DFT results

| Formula | Space group | Case | experiment | Functional | Remark | Result |
|---|---|---|---|---|---|---|
| orthorhombic CuSO4 | Pnma | - | density 3.89 g/cm³ (chalcocyanite, calculated from the cell, X-ray cell), cohesive energy 2385.2 kJ/mol (standard enthalpy of atomisation at 298 K) | r2SCAN | - | D_calc 3.89 g/cm3; decomposition energy (negative if stable) -62 meV atom⁻¹; cohesion energy 4.25 eV/atom |
| orthorhombic Ba(ClO4)2 | Fddd | - | Ba(ClO4)2 (phase not stated): formation enthalpy -191.2 kcal/mol (298 K) | r²SCAN+rVV10 | - | formation energy -0.82 eV/atom |
| monoclinic LiAu2As | C2 | - | - | r2SCAN | - | V/N 19.7 Å3/atom |
| monoclinic LiFeMo2O8 | C2/m | - | - | r²SCAN+U | - | theoretical bandgap energy 2.79 eV |
| rhombohedral KScS2 | R-3m | - | - | HSE06 | - | theoretical bandgap energy 2.83 eV |
| tetragonal Cs2AgCl4 | P4/mmm | - | - | HSE06 | - | theoretical minimum direct energy gap 1.73 eV |
| rhombohedral KPaF6 | R3 | - | - | r2SCAN | - | V/N 20.1 Å3/atom |
| hexagonal BaReO3 | P63/mmc | - | - | r2SCAN | - | formation energy -2.31 eV/atom |
| orthorhombic FeOF | Pmn21 | - | - | r²SCAN+U | - | magnetic moment 0.00 μB per atom |
| hexagonal Bi2Te3 | P63/mmc | without spin polarization | Bi2Te3 (R-3m): cohesive energy 2.34 eV per atom (heats of formation); Bi2Te3 (tellurobismuthite, R-3m): density 7.642 g/cm³ | r²SCAN+rVV10 | - | D_calc 7.43 g/cm3; cohesion energy 2.77 eV/atom |
| EuAl2Ge2 | P-3m1 | - | volume 22.51 Å³/atom (293 K, diffraction) | r2SCAN | - | V/N 22.1 Å3/atom |
| triclinic Tm2S3 | P-1 | - | Tm2S3 (R-3c): volume 24.11 Å³/atom (diffraction) | r2SCAN | - | V/N 24.3 Å3/atom |
| CrPdP | Pnma | - | - | r2SCAN | - | V/N 14.1 Å3/atom |
| cubic Pb3Al2O5Cl2 | I213 | - | - | r²SCAN+rVV10 | - | V/N 17.6 Å3/atom |
| rhombohedral Sr3Pb4Te7 | R3 | - | - | r²SCAN+rVV10 | - | formation energy -1.14 eV/atom |
| MnFe2InO4(OH)4 | P21 | - | - | a study of an altermagnet's splitting in HSE06 (with r²SCAN's k-mesh correction) | from a coarse k-mesh | average altermagnetic splitting ⟨ΔE⟩ from HSE06 0.052 eV |
| Ba2ZnS3 | C2/m | - | Ba2ZnS3 (Pnma): volume 26.74 Å³/atom (diffraction) | r2SCAN | - | V/N 27.6 Å3/atom |
| tetragonal Ba3Rh2O7 | I4/mmm | - | - | r2SCAN | - | V/N 14.3 Å3/atom |
| trigonal FeNiAl2Si | P3m1 | - | - | r2SCAN | - | largest atomic magnetic moment 1.34 Bohr magnetons; magnetization 0.22 T; magnitude of the spin polarization at the Fermi level 29 %; energy change from FM to the most stable non-FM ordering 38 meV per magnetic atom |
| Ni2Mn3V3O12 | P1 | - | - | r²SCAN+rVV10 | - | V/N 9.8 Å3/atom |
| Rb5K5Cd3O8 | Cm | - | - | r2SCAN | - | V/N 20.8 Å3/atom |
| tetragonal GdMg8Ru | P4/mmm | - | - | PBE | - | largest atomic magnetic moment 6.98 Bohr magnetons; magnetization 0.37 T; magnitude of the spin polarization at the Fermi level 0.0 %; energy change from FM to the most stable non-FM ordering 0.0 meV per magnetic atom |
| orthorhombic SiNH | Pmn21 | - | - | HSE06 | - | theoretical bandgap energy 6.28 eV |
| NaFePdF6 | R3 | - | - | r²SCAN+U | - | largest atomic magnetic moment 4.06 Bohr magnetons; magnetization 0.00 T; energy change from FM to the most stable non-FM ordering -42 meV per magnetic atom |